Calculated properties

1. tetradymite-type Sb2Te2S: r²SCAN cell volume per atom 31 Å3/atom
2. Bi3In3Se8 (R-3m): r2SCAN+rVV10 cell volume per atom 30 Å3/atom
3. Bi3O2S3 (I4/mmm): HSEsol cell volume per atom 20 Å3/atom; vs lab value: volume 20.31 Å³/atom (diffraction)
4. ZnMnF6 (R-3): r2SCAN+U cell volume per atom 12 Å3/atom
5. V3Mn2Ru (P4/mmm): OFR2 cell volume per atom 12 Å3/atom
6. ZrNbSb (Pnma): r²SCAN cell volume per atom 21 Å3/atom
7. Pd6Se (Pnma): r2SCAN+rVV10 cell volume per atom 16 Å3/atom
8. Zn3BeS4 (I-42m): r2SCAN+rVV10 cell volume per atom 18 Å3/atom
9. Ca8MnFe2N8 (C2/m): r²SCAN cell volume per atom 16 Å3/atom
10. TiTaSe (P4/nmm): PBEsol cell volume per atom 18 Å3/atom
11. In3Se2 (R-3m): r2SCAN+rVV10 cell volume per atom 29 Å3/atom
12. Mg3N2 (Ia-3): r²SCAN cell volume per atom 12 Å3/atom
13. Mg6HgMnO8 (P4/mmm): r2SCAN+U cell volume per atom 10 Å3/atom
14. DyFe2B2 (I4/mmm): r²SCAN cell volume per atom 12 Å3/atom
15. OsAl3 (P63/mmc): r²SCAN cell volume per atom 15 Å3/atom
16. Zn2TaN3 (Cmc21): HSE06 cell volume per atom 14 Å3/atom